First-principles data

Cs2Ag2TiS4 (#132) by PBE+D3 => calculated min. direct gap 1.83 eV
InPS4 (I-4) by PBE0 => formation energy per atom -0.47 eV per atom
rock-salt LiCl by AM05 (remark: without LO-TO splitting) => highest optical phonon frequency at Γ 182 cm^-1; vs experiment: LiCl (Fm-3m): highest zone-centre phonon = 201 cm⁻¹ (film, far-infrared transmission)
dwornikite (NiSO4·H2O) by BEEF-vdW => calculated min. direct gap 1.70 eV
rock-salt NbC (#225) by revTPSS => sound velocity, longitudinal 8.75 km s⁻¹, transverse speed of sound 5.24 km s⁻¹, Θ_D 767 K; vs experiment: Debye temperature = 637 K (NaCl type, 298 K, diffraction, X-ray Debye-Waller factors)
Ni2HfGa (Fm-3m) by OFR2 => total magnetic moment per atom 0.00 μB/atom
ZnWO4 (#13) by optB86b-vdW => average volume per atom 11.1 A^3/atom; vs experiment: volume = 11.07 Å³/atom (293 K, diffraction)
AuI (#138) by HSEsol => calculated min. direct gap 2.86 eV
hcp Cd (#194) by r²SCAN+D4, Reuss's bound, as under hydrostatic pressure => bulk modulus K 42 GPa; vs experiment: bulk modulus = 46.7 GPa (298 K, isothermal)
Ce3Al (P63/mmc) by revTPSS => unit-cell parameter a 6.591 angstrom, lattice parameter c 5.260 angstrom; vs experiment: a = 7.04 Å (Ni3Sn type, low-temperature form)
3R-LaCuO2 by r²SCAN+D4 (remark: the highest polar mode's) => ν_TO(Γ) 623 cm^-1
SbTeI (#12), using the r2SCAN-rVV10 relaxed structure by PBE0 => calculated min. direct gap 2.18 eV
cubic Cs2AgBiBr6 by r²SCAN+rVV10, harmonic (remark: without LO-TO splitting) => highest optical phonon frequency at Γ 182 cm^-1; vs experiment: highest zone-centre phonon = 177.3 cm⁻¹ (single crystal, multi-wavelength Raman spectroscopy)
omeiite (OsAs2) (#58) by AM05 => formation energy per atom -0.23 eV per atom
α-GaF3 by HSE06 => formation energy per atom -2.79 eV per atom; vs experiment: formation enthalpy = -1160 kJ/mol (298 K, thermochemical tables)
roquesite (CuInS2), structure relaxed at the r²SCAN level by DD-r²SCANH with spin-orbit coupling => calculated bandgap 1.05 eV; vs experiment: band gap = 1.53 eV (bulk)